Calculated properties

Formula	Symmetry	System	Functional	Remark	Result	lab value
tetragonal Ag1 K1 Mg1 Te2	I$\bar{4}$m2	-	LDA	-	average electron effective mass 0.15 m0	-
Ag2ZnSiS4	I-4	+0.8% uniaxial strain along [110]	HISS	-	calculated min. direct gap 3.596 eV; strain energy per atom 0.271 meV/atom; uniaxial stress σ (positive in tension) 0.513 GPa	unstrained Ag2ZnSiS4 (Pc): optical gap 3.28 eV (at an unstated temperature, by diffuse reflectance spectroscopy)
triclinic Hg3 Mg1 S2 Se4 Zn2	P1	-	PET-OMat-S+D3(BJ) (machine-learned potential)	-	S-wave velocity of the polycrystalline material 1.673 km/s; elastic Debye temperature θ$_D$ 191.2 K	-
Sr2Lu2AgAuS6	Amm2	-	r2SCAN+D4	-	average electron effective mass 0.70 m0	-
rhombohedral Cl1 Cs2 F1	R$\bar{3}$m	-	HSE	-	V/N 35 Å³/atom	-
hexagonal Cu1 Se7 Sn1 Y3	P6$_3$	on the lattice of La3CuSnSe7	HSE	-	calculated energy band gap 2.3 eV	-
monoclinic Ag1 Au1 Ga4 In2 La2	C2	-	PET-OMat-S (machine-learned potential)	without LO-TO splitting	highest-frequency Γ mode without LO–TO splitting 219 cm-1	-
trigonal Mo3 Se4 Te4 W1	P3m1	+2.25% shear strain between [1-100] and [11-20]	optB88-vdW	-	strain energy per atom 2.060 meV/atom; shearing stress 1.169 GPa	-